DFT (PBEsol) run on ZrTa5B6 [C2/m], -2% biaxial strain in the (001) plane finished: volume = 11.9 Å³ per atom
GFN1-xTB (tight binding) run on Pt, ε_[001] = -3.6%, uniaxial finished: volume = 17.3 Å³ per atom; vs experiment: unstrained Pt (Fm-3m): volume 15.09 Å³/atom (diffraction)
MACE-MPA-0 (machine-learned potential) run on SbAlBP₃ [Imm2] (remark: doubtful: it relaxed to a cell whose proportions differ from the given one's by over 8%) finished: volume = 20.3 Å³ per atom
DFT (PBEsol) run on Zr₃AlC [Pm3̄m], (001) biaxial strain, ε = -1% finished: volume = 17.7 Å³ per atom
DFT (PBEsol) run on Ba₃RuO₆ [C2/m] finished: volume = 16.2 Å³ per atom
DFT (PBEsol) run on Cu₂HgPbSe₂Te₂ [C2], ε_[001] = -1%, uniaxial finished: volume = 27.5 Å³ per atom
rMS-RPBEl run on Nb3W2 [I4/mmm] finished: volume = 16.9 Å³ per atom
Hartree-Fock run on K4WO5 [I4], -1% biaxial strain in the (110) plane finished: volume = 19.0 Å³ per atom